Computed values

RhCuGa2 (space group No. 119); SCAN (remark: doubtful: it includes the strain energy of another functional's geometry); formation energy from the elements: -0.41 eV per atom
TaMoN (space group No. 129); LDA; formation energy from the elements: -1.06 eV per atom
yttrium disulfide (space group No. 12); PBEsol; volume per atom: 22.1 A^3/atom
PbSn4Se5 (space group No. 166); PBEsol (remark: without LO-TO splitting); highest optical phonon frequency at Γ: 158 cm^-1
Cs2SrPb2Se4 (space group No. 12), ε_biax = -1% in the (001) plane; optPBE-vdW; strain energy per atom: 1.000 meV atom⁻¹; average in-plane normal stress (+ tensile, − compressive): -0.407 GPa
MnRh2Ga (space group Fm-3m), +1.5% uniaxial strain along [001], other dimensions held; MACE-MPA-0 (machine-learned potential); strain energy per atom: 2.433 meV atom⁻¹; uniaxial stress (+ tensile, − compressive): 3.634 GPa
SrPdO3 (space group No. 186); r²SCAN; CBM effective mass: 1.74 m₀
InSnSb (space group P63mc); HSEsol+SOC; volume per atom: 28.4 A^3/atom
SrCu4P2 (space group No. 166), with the lattice vectors of BaCu4P2; r²SCAN (remark: without LO-TO splitting); highest optical phonon frequency at Γ: 266 cm^-1
La2TaNbSe8 (space group C2); BEEF-vdW (remark: doubtful: the gap is so narrow that the bands may be inverted); CBM effective mass: 0.46 m₀
PtAg3 (space group No. 221), +1% axial strain in the [111] direction; PBEsol; computed band gap: 0.00 eV
zirconium(III) nitride (space group No. 189); revTPSS; computed band gap: 0.00 eV; vs measured: ZrN (NaCl type, Fm-3m): band gap = 0 eV (a metal, no gap)
CdBe3STe3 (space group No. 160); HSE06; volume per atom: 23.0 A^3/atom
zirconium(IV) oxide (space group No. 166); HSE06+D3(BJ); computed direct band gap: 5.794 eV; vs measured: ZrO2 (monoclinic, P21/c): smallest direct gap = 5.3 eV (electron energy loss spectroscopy)
CsAuS3 (space group C2/c); PBEsol; lowest zone-centre optic mode frequency (negative when imaginary): 24.73 cm^-1; average high-frequency dielectric constant: 5.567; n_avg (long-wavelength limit, mean over directions): 2.359
LaPt2CuSi2 (space group No. 164); HISS; computed band gap: 0.00 eV
ordered Sn0.25Si0.75 (space group No. 8); PBEsol; volume per atom: 23.2 A^3/atom
BaAg2SnS2Se2 (space group C2), +2% biaxial strain in the (001) plane; HSE06; computed direct band gap: 1.802 eV; strain energy per atom: 3.008 meV atom⁻¹; average in-plane normal stress (+ tensile, − compressive): 0.850 GPa
B2 PdAl, ε_biax = -1.2% in the (001) plane; LDA (remark: doubtful: the k-mesh, or the interpolation on it, may be too coarse); lowest zone-centre optic mode frequency (negative when imaginary): 243.2 cm^-1
Zr2AgAs4 (space group P-4m2); HSE12s+SOC; computed band gap: 0.00 eV
Co3Cd2B2 (space group No. 65); PET-OMat-S (machine-learned potential); G_VRH: 54.96 GPa; Young's modulus E in the Hill approximation: 144.3 GPa; Poisson's ratio ν_H in the Hill approximation: 0.312; polycrystalline longitudinal elastic wave velocity v_l: 4.880 km/s; polycrystalline shear wave velocity: 2.550 km/s; θ_D^el: 372.2 K
Mg2Cd2HgSe5 (space group No. 44); r²SCAN; volume per atom: 27.9 A^3/atom
SnSiSSe3 (space group No. 8); rVV10; volume per atom: 23.8 A^3/atom
La3BiAs2 (space group No. 71); HSE06; formation energy from the elements: -1.61 eV per atom
YLu3Co4C4 (space group I-42m); MACE-MPA-0 (machine-learned potential); formation energy from the elements: -0.39 eV per atom
YNiHgSi2 (space group No. 119); LDA; density of electronic states g(E) within roughly 0.2 eV on either side of the Fermi level: 0.239 states/eV per atom
ZrTiTa2Mo6 (space group Amm2), -1% biaxial strain in the (001) plane; PET-OMat-S (machine-learned potential); strain energy per atom: 2.437 meV atom⁻¹; average in-plane normal stress (+ tensile, − compressive): -2.335 GPa
LaAuO2 (space group No. 166); revPBE0; computed direct band gap: 4.742 eV
AgIn (space group No. 194); LDA; density of electronic states g(E) within roughly 0.2 eV on either side of the Fermi level: 0.407 states/eV per atom; ⟨v_F⟩: 10.70 10⁵ m/s
LaCuGa2 (space group R-3m); AM05; volume per atom: 20.2 A^3/atom
ZrPt3S3Se5 (space group Pm); rVV10; volume per atom: 22.3 A^3/atom
bismuth orthoniobate (space group No. 36), +2.25% axial strain in the [010] direction; HISS; volume per atom: 14.0 A^3/atom; vs measured: unstrained BiNbO4 (P-1): volume = 13.55 Å³/atom (diffraction)